{"formula": "HgInAsSe", "sg": "R3m, no. 160", "xc": "HSE", "computed min. direct gap [eV]": 0.20, "bandgap calculated with spin–orbit coupling (SOC) [eV]": 0.08}
{"formula": "Zn15NiW8O32 (zinc nickel tungsten oxide)", "sg": "P1, no. 1", "xc": "r2SCAN+U", "bulk modulus [GPa]": 90}
{"formula": "Mn5Al8 intermetallic", "sg": "I-43m, no. 217", "xc": "r²SCAN", "majority-minus-minority spin polarisation of the current [%]": 0.00, "smallest principal plasma frequency [eV]": 1.32, "maximum directional plasma frequency ω_p,max [eV]": 1.32, "resistivity–mean free path product [10⁻¹⁶ Ω m²]": 48.5, "(ρλ)_min (best transport axis) [10⁻¹⁶ Ω m²]": 48.5, "(ρλ)_max (worst axis) [10⁻¹⁶ Ω m²]": 48.5}
{"formula": "Ba3Te4O11", "sg": "P-1, no. 2", "case": "(01-1) surface", "xc": "r2SCAN+rVV10", "ionisation energy [eV]": 5.95}
{"formula": "Sc6Se2S3", "sg": "C2/m", "xc": "r2SCAN+rVV10", "formation energy from the elements [eV/atom]": -1.83}
{"formula": "Sc2Ti2O7 (scandium titanium oxide)", "sg": "C2/m, no. 12", "xc": "r2SCANh", "computed band gap [eV]": 5.16}
{"formula": "Ba3Al2Ge3 (barium aluminum germanide)", "sg": "Pnma, no. 62", "case": "(100) surface", "xc": "r²SCAN", "surface energy per unit area [J m⁻²]": 0.43}
{"formula": "Ga3SeS3", "sg": "I-43m, no. 217", "xc": "r²SCAN", "formation energy from the elements [eV/atom]": -0.56}
{"formula": "V4SiC2", "sg": "Cmcm", "case": "dilute Y solute", "xc": "r²SCAN", "dissolution energy of yttrium [eV]": 0.80, "solution energy of Y at the solubility limit [eV]": 1.52, "misfit volume of Y [Å^3]": 13.0}
{"formula": "Zn15Ti16SnO48 (zinc titanium tin oxide)", "sg": "R3, no. 146", "xc": "r2SCANh", "volume per atom [Å³/atom]": 10.3}
{"formula": "chalcopyrite AgGaTe2", "case": "Zn dopant on a Ga site", "xc": "the study of a defect (r2SCAN+rVV10, against HSE06's band edges)", "ΔH_f of the defect at E_F = E_VBM + E_g/2 in its most favorable growth limit [eV]": -0.02}
{"formula": "Cu2AlS3", "sg": "Cc", "xc": "r2SCAN+rVV10", "volume per atom [Å³/atom]": 17.9}
{"formula": "PbLa2S4", "sg": "I-42d", "xc": "r2SCAN+rVV10", "net magnetization [μB/atom]": 0.00}
{"formula": "Mg3ZnS4", "sg": "P3m1", "case": "(10-10) surface", "xc": "r²SCAN", "surface energy per unit area [J m⁻²]": 0.59}
{"formula": "Sc2MnFe3", "sg": "R-3m", "case": "(10-17) surface", "xc": "r²SCAN", "surface energy per unit area [J m⁻²]": 1.95}
{"formula": "Y3Cu9Al2 intermetallic", "sg": "Immm, no. 71", "case": "(031) surface", "xc": "r²SCAN", "surface energy per unit area [J m⁻²]": 1.49}
{"formula": "La6WO12", "sg": "R-3", "case": "(0001) surface", "xc": "r2SCAN+rVV10", "surface energy per unit area [J m⁻²]": 0.87}
{"formula": "Cu2ZnIn2S5 (copper zinc indium sulfide)", "sg": "C2221, no. 20", "xc": "DD-r2SCANH with spin-orbit coupling", "E_g^dir − E_g (DD-r2SCANH) [eV]": 0.00}
{"formula": "BaGa2SiS6", "sg": "P1, no. 1", "experimental value": "BaGa2SiS6 (trigonal, R3): density = 3.622 g/cm³ (calculated from lattice parameters, X-ray)", "xc": "r²SCAN", "volumetric mass density [g/cc]": 3.55, "energy above the convex hull of competing phases [meV per atom]": -13, "E_coh per atom [eV/atom]": 4.24}
{"formula": "Bi2O2Te", "sg": "I4/mmm, no. 139", "xc": "r²SCAN", "particle elongation (Gibbs–Wulff construction)": 1, "flatness of the Wulff construction": 1.09, "fraction of the Wulff shape covered by the predominant {hkl} family [%]": 38, "mean surface energy of the equilibrium morphology [J m⁻²]": 0.40, "nanoparticle formation energy (size 5 nm) [eV/atom]": -0.890, "particle sphericity from the Wulff construction": 0.96}
{"formula": "rutile SnO2", "sg": "P42/mnm", "experimental value": "density = 6.85 g/cm³ (tetragonal, 298 K), cohesive energy = 4.76 eV per atom (heats of formation)", "xc": "r²SCAN", "volumetric mass density [g/cc]": 6.89, "E_coh per atom [eV/atom]": 4.81}
{"formula": "La7LuCu16O32 (lanthanum lutetium copper oxide)", "sg": "C2, no. 5", "xc": "HSE", "formation energy from the elements [eV/atom]": -1.67}
{"formula": "TiNiIr intermetallic", "sg": "P63/mmc, no. 194", "xc": "r²SCAN", "volume per atom [Å³/atom]": 13.2}
{"formula": "Sr3OTe2", "sg": "Pnma, no. 62", "xc": "r²SCAN", "net magnetization [μB/atom]": 0.00}
{"formula": "Cu2CdGeSe2S2", "sg": "C2, no. 5", "xc": "HSE", "computed min. direct gap [eV]": 1.20, "bandgap calculated with spin–orbit coupling (SOC) [eV]": 1.18}
{"formula": "Nb3Te4Se2", "sg": "C2/m, no. 12", "xc": "r2SCAN+rVV10", "volumetric mass density [g/cc]": 6.95, "energy above the convex hull of competing phases [meV per atom]": 16, "E_coh per atom [eV/atom]": 4.66, "density of states at the Fermi level [per eV per atom]": 0.31}
{"formula": "Co14Ni intermetallic", "sg": "P42/mnm, no. 136", "case": "P at an interstitial site", "xc": "r²SCAN", "binding energy (BE) of one additional P atom [eV]": -0.61, "effective volume of one added phosphorus atom [Å^3]": 15.5, "change in total magnetic moment of the cell on adding one P atom [μB]": -0.65}
{"formula": "Ba3Ta6Si4O26", "sg": "P-62m, no. 189", "experimental value": "volume = 13.98 Å³/atom (diffraction)", "xc": "r²SCAN", "volume per atom [Å³/atom]": 14.0}
{"formula": "ScCu3Al2 intermetallic", "sg": "P-3m1, no. 164", "xc": "r2SCAN, from the Fermi surface", "direction-averaged plasma frequency [eV]": 5.39}
{"formula": "K2C2", "sg": "I41/acd", "xc": "r2SCAN+rVV10", "computed band gap [eV]": 3.39}
{"formula": "Fe3CoAl4 intermetallic", "sg": "P4/mmm, no. 123", "xc": "r²SCAN", "ΔE for the lowest-energy site swap of two unlike atoms [eV]": 0.33}
{"formula": "Cd4ZnS5", "sg": "R3m", "case": "Bi on S's site", "xc": "the study of a defect (r2SCAN, along one configuration coordinate)", "defect emission linewidth (FWHM) at T = 300 K [eV]": 0.35, "Huang-Rhys factor of the defect": 16.2}